hexagonal La$_2$O$_3$, Se atom occupying an O lattice site ($\mathrm{Se_{O}}$) (6-fold site), substituted fraction x = 1/18 by HSE06 → calculated widest band gap in the vicinity of the Fermi level 4.688 eV, calculated energy separation between the highest filled and lowest empty states 4.688 eV [expt.: undoped La2O3 (P-3m1): band gap = 5.5 eV]
orthorhombic O$_5$V$_2$ (Pmmn), Cu atom occupying a vanadium lattice site ($\mathrm{Cu_{V}}$), substituted fraction x = 1/8 by HSE06 (remark: doubtful: the run may have ended in a false, metastable or unconverged electronic or spin state) → calculated widest band gap in the vicinity of the Fermi level 0.776 eV, calculated energy separation between the highest filled and lowest empty states 0.000 eV, largest local magnetic moment (spin contribution) 1.291 μB [expt.: undoped O5V2 (orthorhombic Pmmn): optical gap = 2.08 eV (powder, 300 K, UV-vis diffuse reflectance)]
Ge4S2SeTe (R3m), neutral S-on-Se antisite, 32-atom cell by GW (G₀W₀@r2SCAN) → calculated widest band gap in the vicinity of the Fermi level 0.498 eV, calculated energy separation between the highest filled and lowest empty states 0.498 eV
zinc blende MgTe, Ga atom occupying a Mg lattice site ($\mathrm{Ga_{Mg}}$), substituted fraction x = 1/16 by evGW@r2SCAN → calculated widest band gap in the vicinity of the Fermi level 2.023 eV, calculated energy separation between the highest filled and lowest empty states 1.095 eV [expt.: undoped MgTe (F-43m): band gap = 3.67 eV (2 K)]
FeKMo$_2$O$_8$ (P$\bar{3}$m1), neutral K interstitial ($\mathrm{K_{i}}$), 36 atoms per supercell by r2SCAN → calculated widest band gap in the vicinity of the Fermi level 1.959 eV, calculated energy separation between the highest filled and lowest empty states 0.000 eV
Cd$_4$S$_3$Se (Pm) by MGGAC → calculated widest band gap in the vicinity of the Fermi level 2.010 eV, calculated energy separation between the highest filled and lowest empty states 2.010 eV
Hg$_4$Te$_7$Zn$_3$ (Cm) by HSE06 → calculated widest band gap in the vicinity of the Fermi level 0.509 eV, calculated energy separation between the highest filled and lowest empty states 0.509 eV
CdClF$_2$Tl (P4mm), neutral H interstitial ($\mathrm{H_{i}}$), 30 atoms per supercell by r2SCAN+rVV10 → calculated widest band gap in the vicinity of the Fermi level 2.808 eV, calculated energy separation between the highest filled and lowest empty states 0.000 eV
monoclinic MgO$_4$W, As atom occupying an O lattice site ($\mathrm{As_{O}}$) (next to 1 W), substituted fraction x = 1/16 by HSE06 → calculated widest band gap in the vicinity of the Fermi level 1.843 eV, calculated energy separation between the highest filled and lowest empty states 1.843 eV, total magnetic moment per cell 1 μB [expt.: undoped MgO4W (wolframite, P2/c): band gap = 4.06 eV (direct, optical absorption)]
SnSTe (C2), neutral O interstitial, 36-atom cell by HSE06 → calculated widest band gap in the vicinity of the Fermi level 1.838 eV, calculated energy separation between the highest filled and lowest empty states 1.838 eV
LuS$_2$Tl (R$\bar{3}$m), In atom occupying a Tl lattice site ($\mathrm{In_{Tl}}$), substituted fraction x = 1/7 by HSE06 → calculated widest band gap in the vicinity of the Fermi level 1.683 eV, calculated energy separation between the highest filled and lowest empty states 1.683 eV
Y3Sc5N8 (C2/m) by DD-RSH-CAM → calculated widest band gap in the vicinity of the Fermi level 1.064 eV, calculated energy separation between the highest filled and lowest empty states 1.064 eV